{"formula": "Sr₂NiTiO₆", "sg": "Fm3̄m, #225", "xc": "r2SCAN+U", "atomic volume [Å³/atom]": 11.2}
{"formula": "BeAl2O4", "sg": "Fd-3m", "xc": "r²SCAN", "atomic volume [Å³/atom]": 8.1, "observed": "BeAl2O4 (Pnma): volume 8.12 Å³/atom (298 K, diffraction)"}
{"formula": "LaInF₆", "sg": "P2₁/m, #11", "xc": "r2SCAN+rVV10", "atomic volume [Å³/atom]": 14.5}
{"formula": "TlSc₂AsS₂", "sg": "P3̄m1, #164", "xc": "r²SCAN", "atomic volume [Å³/atom]": 22.5}
{"formula": "ThCo2GaGe", "sg": "P4/nmm", "xc": "r²SCAN", "atomic volume [Å³/atom]": 16.5}
{"formula": "CdAs₂O₆", "sg": "P3̄1m, #162", "xc": "r2SCAN+rVV10", "atomic volume [Å³/atom]": 11.0, "observed": "volume 10.91 Å³/atom (293 K, diffraction)"}
{"formula": "Na₃B₂H₆(BH₄)", "sg": "Pm, #6", "xc": "r²SCAN", "atomic volume [Å³/atom]": 10.3}
{"formula": "LaRhBi", "sg": "Pnma, #62", "xc": "r2SCAN+rVV10", "atomic volume [Å³/atom]": 24.3}
{"formula": "ErThRh₂Ga₄", "sg": "Amm2, #38", "xc": "r²SCAN", "atomic volume [Å³/atom]": 18.4}
{"formula": "USi3", "sg": "Pm-3m", "xc": "r²SCAN", "atomic volume [Å³/atom]": 16.1, "observed": "volume 16.36 Å³/atom (diffraction)"}
{"formula": "U₂Fe₄GeSi₃", "sg": "Amm2, #38", "xc": "r²SCAN", "atomic volume [Å³/atom]": 16.0}
{"formula": "ZnSc₂Al₂O₇", "sg": "Pm, #6", "xc": "r²SCAN", "atomic volume [Å³/atom]": 10.6}
{"formula": "ScCu₂Al", "sg": "Fm3̄m, #225", "xc": "r²SCAN", "atomic volume [Å³/atom]": 14.6}
{"formula": "K₃Na₂AlO₄", "sg": "P1, #1", "xc": "r²SCAN", "atomic volume [Å³/atom]": 16.2}
{"formula": "CaPbCl₄", "sg": "C2/m, #12", "xc": "vdW-DF-cx", "atomic volume [Å³/atom]": 29.9}
{"formula": "Ba₃AuH₅", "sg": "Cmcm, #63", "xc": "r²SCAN", "atomic volume [Å³/atom]": 20.9}